First-principles data

orthorhombic CsPbBr₃ (Pnma) / revPBE+D3 / volume per atom: 40.8 Å^3/atom; vs expt.: volume = 39.83 Å³/atom (diffraction)
tetragonal Na₂Ti₂Sb₂O (I4/mmm) / BLYP / volume per atom: 21.5 Å^3/atom; vs expt.: volume = 20.40 Å³/atom (diffraction)